Calculated properties

Cs2Pd(NO2)2Cl2 (P-1) / HSE06 / theoretical smallest valence-to-conduction band separation at the same k-point 4.14 eV / theoretical band-gap energy (incl. SOC) 3.95 eV
Cs<sub>2</sub>AcScSe<sub>4</sub> (P2/m) / r²SCAN+rVV10 / theoretical smallest valence-to-conduction band separation at the same k-point 1.94 eV / theoretical band-gap energy (incl. SOC) 1.82 eV
C<sub>12</sub>H<sub>10</sub>N<sub>2</sub> (Pc) / HSE06 / theoretical smallest valence-to-conduction band separation at the same k-point 3.28 eV / theoretical band-gap energy (incl. SOC) 3.16 eV
lithium borohydride phase III / HSE06 / theoretical smallest valence-to-conduction band separation at the same k-point 7.54 eV / theoretical band-gap energy (incl. SOC) 6.75 eV
K<sub>2</sub>ZnTiSe<sub>4</sub> (I-4) / HSE06 / theoretical smallest valence-to-conduction band separation at the same k-point 2.50 eV / theoretical band-gap energy (incl. SOC) 2.27 eV
MgSnF<sub>4</sub> (Cmc2<sub>1</sub>) / HSE06 / theoretical smallest valence-to-conduction band separation at the same k-point 5.84 eV / theoretical band-gap energy (incl. SOC) 5.59 eV / theoretical direct gap E<sub>g</sub>,dir with spin-orbit coupling included 5.81 eV
RbCaTmBr<sub>6</sub> (P-31c) / HSE06 (remark: 4f levels left out) / theoretical smallest valence-to-conduction band separation at the same k-point 6.06 eV
rhombohedral lanthanum chromite / HSE06 / theoretical smallest valence-to-conduction band separation at the same k-point 4.49 eV; vs observed: LaCrO3 (orthorhombic, Pnma): optical gap = 3.4 eV (optical measurement)
Sr<sub>3</sub>PdSi<sub>2</sub> (P2<sub>1</sub>/c) / HSE06 / theoretical smallest valence-to-conduction band separation at the same k-point 0.34 eV / theoretical band-gap energy (incl. SOC) 0.23 eV / theoretical direct gap E<sub>g</sub>,dir with spin-orbit coupling included 0.34 eV
monoclinic BaCaGeS4 (P21/m) / HSE06 / theoretical smallest valence-to-conduction band separation at the same k-point 3.64 eV / theoretical band-gap energy (incl. SOC) 3.44 eV
Bi<sub>5</sub>Fe<sub>2</sub>O<sub>12</sub> (C2/m) / HSE06 / theoretical smallest valence-to-conduction band separation at the same k-point 0.65 eV
InGa3As4 (P-43m) / GW (G₀W₀@r²SCAN) / theoretical smallest valence-to-conduction band separation at the same k-point 1.04 eV / quasiparticle renormalization factor Z at the VBM 0.76 / spectral weight of the quasiparticle peak at the CBM 0.78 / theoretical band-gap energy (incl. SOC) 0.93 eV / theoretical direct gap E<sub>g</sub>,dir with spin-orbit coupling included 0.93 eV; vs observed: In0.25Ga0.75As (alloy, F-43m): band gap = 1.18 eV (film, strained on GaAs, optical measurement)
PdTeIBr (P-1) / HSE06 / theoretical smallest valence-to-conduction band separation at the same k-point 1.26 eV / theoretical band-gap energy (incl. SOC) 0.76 eV / theoretical direct gap E<sub>g</sub>,dir with spin-orbit coupling included 1.24 eV
HfSnSi<sub>2</sub>O<sub>7</sub> (C2) / r2SCAN / theoretical smallest valence-to-conduction band separation at the same k-point 3.43 eV / theoretical band-gap energy (incl. SOC) 3.39 eV
beta-silicon nitride (P6<sub>3</sub>/m) / GW (G₀W₀@r²SCAN) / theoretical smallest valence-to-conduction band separation at the same k-point 6.98 eV / quasiparticle renormalization factor Z at the VBM 0.81 / spectral weight of the quasiparticle peak at the CBM 0.85; vs observed: Si3N4 (cubic spinel, Fd-3m): band gap = 4.8 eV (powder, soft X-ray absorption and emission spectroscopy)
Rb4CrS4 (P42/nmc) / HSE06 / theoretical smallest valence-to-conduction band separation at the same k-point 2.45 eV
InCrI<sub>6</sub> (C2) / HSE06 / theoretical smallest valence-to-conduction band separation at the same k-point 2.14 eV / theoretical band-gap energy (incl. SOC) 1.84 eV
Sr<sub>3</sub>YCoO<sub>6</sub> (R-3c) / HSE06 / theoretical smallest valence-to-conduction band separation at the same k-point 4.38 eV / theoretical band-gap energy (incl. SOC) 4.32 eV
LiZnVF<sub>6</sub> (P321) / HSE06 / theoretical smallest valence-to-conduction band separation at the same k-point 3.69 eV
orthorhombic Pd3Rb2S6U (Fmmm) / HSE06 / theoretical smallest valence-to-conduction band separation at the same k-point 1.79 eV
NaNi<sub>2</sub>NpO<sub>6</sub> (R3) / HSE06 / theoretical smallest valence-to-conduction band separation at the same k-point 2.48 eV / theoretical band-gap energy (incl. SOC) 2.27 eV
Rb3YSc2Te6 (C2/m) / r²SCAN+rVV10 / theoretical smallest valence-to-conduction band separation at the same k-point 1.83 eV / theoretical band-gap energy (incl. SOC) 0.99 eV
Li<sub>4</sub>RaAs<sub>2</sub> (R-3m) / HSE06 / theoretical smallest valence-to-conduction band separation at the same k-point 1.51 eV / theoretical band-gap energy (incl. SOC) 1.11 eV / theoretical direct gap E<sub>g</sub>,dir with spin-orbit coupling included 1.41 eV
TaVMoO<sub>6</sub> (P-31c) / HSE06 / theoretical smallest valence-to-conduction band separation at the same k-point 1.10 eV